DFT results

NbTaLi2O6 in R-3, -3% biaxial strain in the (0001) plane | PBEsol | calculated min. direct gap 3.034 eV
rutile iron(II) fluoride, +2% biaxial strain in the (001) plane, other dimensions held | PBEsol | calculated min. direct gap 0.212 eV
AlIn5P6 in Cm | PBE0 | calculated min. direct gap 2.361 eV
LiNaAsPN4 in I-4, +1.5% uniaxial strain along [001] | GW (G0W0 from PBE) | calculated min. direct gap 6.195 eV
InScN2 in P4/mmm, -2% uniaxial strain along [110] | PW91 | calculated min. direct gap 0.726 eV
Bi4S3Se3, free-standing 2D crystal | HSE06@PBE | calculated min. direct gap 1.969 eV
SnZrPb2O6 in Amm2, -1% biaxial strain in the (001) plane | PBEsol | calculated min. direct gap 2.281 eV
PbSnO3 in P4mm | HSEsol | calculated min. direct gap 3.865 eV [experimental value: PbSnO3 (Fd-3m): band gap = 2.8 eV (powder, UV-vis diffuse reflectance)]
PZT 50/50 in P4mm, -3% uniaxial strain along [110] | HSE06 | calculated min. direct gap 3.892 eV
HfPbBa2O6 in Fm-3m | HSE06 | calculated min. direct gap 3.921 eV
PdLi2H4 in I4/mmm | GW (G0W0 from PBE) | calculated min. direct gap 3.387 eV
Sn3S2Se4, sheet | HSE06 | calculated min. direct gap 1.602 eV
lead(II) sulfide in Fm-3m, on the lattice of PbSe | GW (G0W0 from PBE) | calculated min. direct gap 0.956 eV [experimental value: unstrained PbS (rocksalt, Fm-3m): smallest direct gap = 0.41 eV (300 K, direct)]
bismuth(III) oxide in P-3m1 | PBE+D3(BJ) | calculated min. direct gap 1.466 eV [experimental value: Bi2O3 (β, tetragonal, P-421c): band gap = 2.58 eV]
orthorhombic zinc germanium nitride, +2% biaxial strain in the (001) plane, other dimensions held | PBEsol | calculated min. direct gap 1.466 eV [experimental value: unstrained ZnGeN2 (Pna21): band gap = 3.2 eV (powder, diffuse reflectance at room temperature)]
Ge3SiO8 in C2/m, -1.6% uniaxial strain along [001] | HSE06@PBE | calculated min. direct gap 4.355 eV